Calculated properties

Compound & Symmetry & Case & Theory & Remark & Result & expt. \\
\hline
tetragonal BaWO4 & - & neutral interstitial copper (Cu_i), 24-atom simulation cell & GGA-PBE & - & maximum atomic displacement in the host lattice 0.608 Å & - \\
theta-Al2O3 & - & (001) face, 16.4 Å thick film & GGA-PBEsol & - & IP 6.6 eV & - \\
tetragonal Nb3Mo3N4 & P4mm, no. 99 & carbon substitutional on nitrogen (C_N) (site 1 of 4), dopant: C, 25% & GGA-PBE & - & mean density of states in a window of roughly ±0.4 eV centred on EF 0.450 states/eV per atom & - \\
trigonal Ga6N3AsP2 & P31m, no. 157 & zinc substitutional on gallium (Zn_Ga) (next to 3 N), dopant: Zn, 16.7% & GGA-PBE & doubtful & mean density of states in a window of roughly ±0.4 eV centred on EF 0.135 states/eV per atom & - \\
cubic CdO & Fm-3m, no. 225 & neutral native oxygen interstitial (O_i), in the cadmium-rich limit, using a cell of 32 atoms & PET-OMat-S (machine-learned potential) & - & formation energy 3.5 eV & - \\
tetragonal PtPdSi & I-4m2, no. 119 & neutral vacant silicon site (Va_Si), 24-atom simulation cell & GGA-PBEsol & - & average outward displacement of the defect's nearest neighbors -0.035 Å; maximum atomic displacement in the host lattice 0.080 Å & - \\
rhombohedral B6P & R-3m, no. 166 & neutral vacant phosphorus site (Va_P), 28-atom simulation cell & r2SCAN+D3(BJ) & - & total spin magnetic moment of the cell 1 μB; maximum atom-resolved spin moment 0.278 μB & - \\
orthorhombic BPC2 & P2221, no. 17 & - & vdW-DF-cx & - & hole effective mass (harmonic mean over directions) 0.296 m0 & - \\
In3P2Sb & P3m1 & Sn substituting for Sb, 1 in 4 & r2SCAN meta-GGA & - & cell parameter a 4.294 Å; lattice parameter c 10.77 Å; avg. dopant–NN distance (4 neighbors) 2.762 Å; atomic volume change ΔΩ/Ω0 -0.258 % & - \\
SnGeS3 & P21/c & - & HSE06 hybrid DFT & - & calculated band-gap energy 2.1 eV & band gap = 2.23 eV \\
trigonal ordered In0.5Ga0.5Se & P3m1, no. 156 & two-dimensional crystal, number of layers: 3 & PBEsol+D3(BJ) & doubtful & electron affinity 4.4 eV & - \\
ilmenite-type CdSnO3 & - & (0001) face, 20.0 Å thick film & GGA-PBEsol & - & average nearest-neighbour interatomic distance 2.088 Å; slab thickness between the outermost nuclei 17.96 Å; minimum interatomic distance 2.041 Å & - \\
khatyrkite (Al2Cu) & - & - & EAM (force field) & - & V/N 16 A^3/atom & volume = 14.96 Å³/atom (diffraction) \\
rock-salt InN & Fm-3m & (110) surface, 11.5 Å film & GGA-PBEsol & - & vacuum work function 4.5 eV & - \\
monoclinic MoReS2Se2 & Cm, no. 8 & - & rev-vdW-DF2 & - & mean density of states in a window of roughly ±0.2 eV centred on EF 0.423 states/eV per atom & - \\
Heusler LuAu2In & - & palladium substitutional on gold (Pd_Au), 1 of 16 replaced & GGA-PBE & - & mean density of states in a window of roughly ±0.4 eV centred on EF 0.390 states/eV per atom & - \\
Heusler VMn2Al & Fm-3m, no. 225 & - & r2SCAN meta-GGA & doubtful & net magnetization 0.5 Bohr magnetons per atom & saturation moment per atom = 0.485 μB (full Heusler, 5 K, magnetisation) \\
orthorhombic TiMo2 & Fmmm, no. 69 & (001) face, 6.6 Å thick film & DFT-LDA & doubtful: it includes the strain energy of another functional's geometry & surface energy 3.2 J m⁻² & - \\
CoNiSi2 & P21 & (100) surface, 8.8 Å film & GGA-PBEsol & - & surface energy 2.3 J m⁻² & - \\
beta-Si3N4 & - & oxygen substitutional on nitrogen (O_N) (site 2 of 2), dopant: O, 4.17% & HSE06+D3(BJ) & - & calculated max. energy gap near EF 5.640 eV; calculated HOMO-LUMO gap 0.000 eV & undoped Si3N4 (amorphous): band gap = 5.0 eV (stoichiometric) \\
PdNiSi2 & Pmn21 & (010) surface, 16.1 Å film & GGA-PBEsol & - & vacuum work function 4.8 eV & - \\
AlCu & R-3m & (10-10) surface, 4.8 Å film & GGA-PBEsol & - & vacuum work function 4.4 eV & - \\
monoclinic IrPtGeSi & Pm, no. 6 & aluminum substitutional on silicon (Al_Si) (next to 2 Ge, 2 Ir and 4 Pt), dopant: Al, 12.5% & GGA-PBEsol & - & mean density of states in a window of roughly ±0.4 eV centred on EF 0.212 states/eV per atom & - \\
monoclinic ordered AlAs0.25Sb0.75 & Cm, no. 8 & - & TPSS & - & calculated direct gap Eg,dir 1.015 eV & - \\
rhombohedral InGaS3 & R32, no. 155 & tin substitutional on indium (Sn_In), 1 of 6 replaced & PET-OMat-S (machine-learned potential) & - & substitution energy 0.6 eV & - \\
wurtzite CdSe & P63mc, no. 186 & (11-20) face, 6.4 Å thick film & PBE+D3(BJ) & - & surface energy 0.5 J m⁻² & - \\
trigonal Ga2Al2N3P & P3m1, no. 156 & (11-20) face, 8.3 Å thick film & GGA-PBE & - & electron affinity 3.9 eV & - \\
cubic ordered PbSe0.75S0.25 & Pm-3m, no. 221 & - & mBJ & - & calculated max. energy gap near EF 0.683 eV; calculated HOMO-LUMO gap 0.683 eV & - \\
rhombohedral CuCrSe2 & R3m, no. 160 & (11-20) face, 3.6 Å thick film & GGA-PBE & - & mean density of states in a window of roughly ±0.2 eV centred on EF 0.411 states/eV per atom; spin polarisation of the electronic states near the Fermi level 100 %; maximum atom-resolved spin moment 3.358 μB & - \\
CuAu-type In0.5Ga0.5P & - & neutral phosphorus antisite on the indium site (P_In), pure-element reservoirs, 32-atom supercell & r2SCAN meta-GGA & doubtful: it includes the strain energy of another functional's geometry & formation energy 2.8 eV & - \\
ordered GaSe0.5S0.5 & - & two-dimensional crystal & DFT-LDA & doubtful & IP 6.1 eV & - \\
trigonal TaWMoP3 & P3m1, no. 156 & - & GGA-PBEsol & - & formation enthalpy -0.8 eV/atom & - \\